According to WC, SrMoWS₆ (space group C2, no. 5) has a calculated band gap of 0.47 eV. At the HSE06 level, the (11-20) surface of MnRh3Ga2 (space group P-3m1) (6.3 Å film) shows a calculated band gap of 0.00 eV. At the HISS level, the (101̄0) surface plane of Sc₆MnAs₂ (space group P6̄2m, no. 189) (slab thickness = 18.7 Å) shows a calculated band gap of 0.00 eV. At the HSE06 level, the (111) surface plane of WIr₃ (space group Pm3̄m, no. 221) (slab thickness = 6.7 Å) shows a calculated band gap of 0.00 eV. At the HISS level, the (11-20) surface of Ba2CdZnO2S2 (space group P3m1) (4.1 Å film) shows a calculated band gap of 3.99 eV. According to HSE06, the (10-10) surface of Sc3RhAl3Sn2 (space group P-62m) (12.0 Å film) has a calculated band gap of 0.00 eV. According to HSE12, the (0001) surface plane of niobium digermanide (space group P6₄22, no. 181) (slab thickness = 13.5 Å) has a calculated band gap of 0.00 eV. As measured, bulk NbGe2 (P6222) has a band gap of 0 eV (a metal, no gap). According to HSE06, Rb₂PdH₂ (space group I4/mmm, no. 139) has a calculated band gap of 1.76 eV. At the HSE03 level, the (100) surface plane of ordered In₀.₈Al₀.₂P₀.₈As₀.₂ (space group I4̄m2, no. 119) (slab thickness = 4.1 Å) shows a calculated band gap of 2.06 eV. At the HSE06 level, the (112̄0) surface plane of MgYPd₄Sn₂ (space group R3̄m, no. 166) (slab thickness = 4.6 Å) shows a calculated band gap of 0.00 eV. At the HSE06 level, the (010) surface plane of Sc₆Sb₅Se (space group C2/m, no. 12) (slab thickness = 6.1 Å) shows a calculated band gap of 0.00 eV. According to M06, Cd₂GaNO₂ (space group Cmc2₁, no. 36) has a calculated band gap of 1.91 eV. At the HSE06 level, Sr2NiGe (space group R3m) shows a calculated band gap of 0.00 eV. At the HSE06+D3(BJ) level, a two-dimensional crystal of HfSbSe₄ (space group C2/m, no. 12) (4-layer) shows a calculated band gap of 0.00 eV. According to r2SCAN, Y₂CoNi₃Si₂Ge₂ (space group I2₁2₁2₁, no. 24) has a calculated band gap of 0.00 eV. At the HSE06 level, the (110) surface plane of MgZrZn₂ (space group P4/mmm, no. 123) (slab thickness = 4.4 Å) shows a calculated band gap of 0.00 eV.